Cu2InGaSe4 (I-4) by hybrid DFT (HSE06) → theoretical band gap E_g 1.08 eV
tetragonal SrSc3As3 (P4/mmm, #123) by DFT (r2SCAN) (remark: the magnetic order is undecided) → magnetic moment 0.01 μ_B/atom
tetragonal Mo2CrB2 (P4/mbm, #127) by DFT (PBEsol) → bulk modulus K 325 GPa
hexagonal Cu3FeRh4O9 (P-6m2, #187) by r²SCAN+U+rVV10 (remark: the magnetic order is undecided) → largest atom-resolved magnetic moment 3.69 μ_B, saturation magnetic polarisation J_s 0.10 T
trigonal ZrTa3Fe7Co (P3m1, #156) by DFT (r2SCAN) → calculated density 10.87 g/cm3, energy relative to competing phases 41 meV/atom, energy of cohesion 5.68 eV atom⁻¹, DOS at the Fermi level 0.86 per eV per atom
PbZr2O2 (I4/mmm) by DFT (r2SCAN) → calculated density 8.58 g/cm3, energy relative to competing phases 106 meV/atom, energy of cohesion 6.25 eV atom⁻¹, DOS at the Fermi level 0.48 per eV per atom
Gd3In5O12 (R-3) by DFT (r2SCAN) → calculated density 7.30 g/cm3, energy relative to competing phases 41 meV/atom, energy of cohesion 5.42 eV atom⁻¹
orthorhombic CoNiB (Fmmm, #69) by DFT (r2SCAN) → calculated density 8.28 g/cm3, energy relative to competing phases 20 meV/atom, energy of cohesion 5.41 eV atom⁻¹, DOS at the Fermi level 0.54 per eV per atom
triclinic BaHfSnTe5 (P1, #1) by DFT (r2SCAN) → calculated density 6.04 g/cm3, energy relative to competing phases 87 meV/atom, energy of cohesion 3.78 eV atom⁻¹, DOS at the Fermi level 0.32 per eV per atom
tetragonal CsAgMoS4 (P4/n, #85), (100) surface plane by r²SCAN+rVV10 → ionisation energy 5.75 eV
tetragonal dicesium oxide (P42/mnm, #136) by DFT (r2SCAN) → volume 35.3 Å^3/atom [measured: Cs2O (R-3m): volume 33.10 Å³/atom (diffraction)]
monoclinic SiAs2S5 (P21/c, #14) by r²SCAN+rVV10 → volume 24.0 Å^3/atom
hexagonal Co3Ru (P-6m2, #187) by DFT (r2SCAN) → magnetic moment 0.00 μ_B/atom
hexagonal CoFe4In3O12 (P63/mmc, #194) by r²SCAN+U → calculated density 5.92 g/cm3, energy relative to competing phases 60 meV/atom
monoclinic Fe3GeO6 (Cm, #8) by r²SCAN+U → calculated density 4.98 g/cm3, energy relative to competing phases 62 meV/atom
orthorhombic Nd2Cu2O5 (Pbam, #55) by r²SCAN+U → volume 12.0 Å^3/atom
monoclinic TaOI2Br (C2/m, #12), (20-1) surface plane by r²SCAN+rVV10 → specific surface energy 0.14 J/m^2
tetragonal Zn2OTe (I-42d, #122) by r²SCAN+rVV10 → magnetic moment 0.00 μ_B/atom
rhombohedral CsHgBr3 (R-3c, #167) by r²SCAN+rVV10 → enthalpy of formation -1.17 eV atom⁻¹
orthorhombic AgNiPS4 (Pnma, #62) by r²SCAN+rVV10 → calculated density 4.18 g/cm3, energy relative to competing phases 99 meV/atom, energy of cohesion 3.68 eV atom⁻¹
orthorhombic aluminum orthoarsenate (Cmmm, #65) by r²SCAN+rVV10 → enthalpy of formation -2.24 eV atom⁻¹ [measured: AlAsO4 (P3121): formation enthalpy -1431.1 kJ/mol (298.15 K)]
orthorhombic YAl(BO3)2 (Ibam, #72) by r²SCAN+rVV10 → calculated density 3.62 g/cm3, energy of cohesion 6.93 eV atom⁻¹
orthorhombic Sr4Ca2PbSnO2 (Cmmm, #65) by r²SCAN+rVV10 → magnetic moment 0.00 μ_B/atom
tetragonal HgCdS2 (I-42d, #122) by r²SCAN+rVV10 → magnetic moment 0.00 μ_B/atom
Ta5Re2Os8Al5 (I4/mmm) by DFT (r2SCAN) → magnetic moment 0.00 μ_B/atom
chalcopyrite-type LiPN2, temperature: 300 by DFT (r2SCAN) → max. principal κ_L (300 K, BTE, r2SCAN) 47.15 W/m·K, directionally averaged lattice thermal conductivity κ_l at 300 K for a monoisotopic composition (Peierls–Boltzmann equation, r2SCAN) 46.48 W/m·K, 4-phonon to total scattering rate ratio for heat-carrying modes (phonon BTE, r2SCAN, 300 K) 4.0 %, thermal-conductivity-weighted median phonon mean free path at 300 K from r2SCAN BTE calculations 70.8 nm, lattice thermal conductivity along the a axis at 300 K from the Boltzmann transport equation with r2SCAN 43.21 W/m·K, BTE-calculated b-direction phonon thermal conductivity κ_ph at 300 K in r2SCAN 43.21 W/m·K
trigonal Ni2GaAlS5 (P-3m1, #164) by r²SCAN+rVV10 → calculated density 3.82 g/cm3, energy relative to competing phases 11 meV/atom, energy of cohesion 4.35 eV atom⁻¹
orthorhombic LiNi3O4 (Cmmm, #65) by hybrid DFT (HSE06) (remark: the magnetic order is undecided) → magnetic moment 0.12 μ_B/atom
cubic ZnMo2O4 (Fd-3m, #227), (211) surface plane by r²SCAN+U (remark: may be polar) → specific surface energy 1.74 J/m^2
Pb2BiO6 (P-3) by DFT (r2SCAN) → theoretical band gap E_g 0.00 eV
tetragonal Li2CuVO4 (I-42m, #121) by r²SCAN+U → volume 10.7 Å^3/atom
tetragonal Zr2CoRh5 (P4/mmm, #123), double counting: fixed, bands: r2scan, kelvin: 600 by r²SCAN+DMFT at 600 K with a fixed double counting → magnetic-ion PDOS normalized to the total DOS at the poorer DMFT gap edge (0 when the gap is absent or determined by a wide band) 0.00 %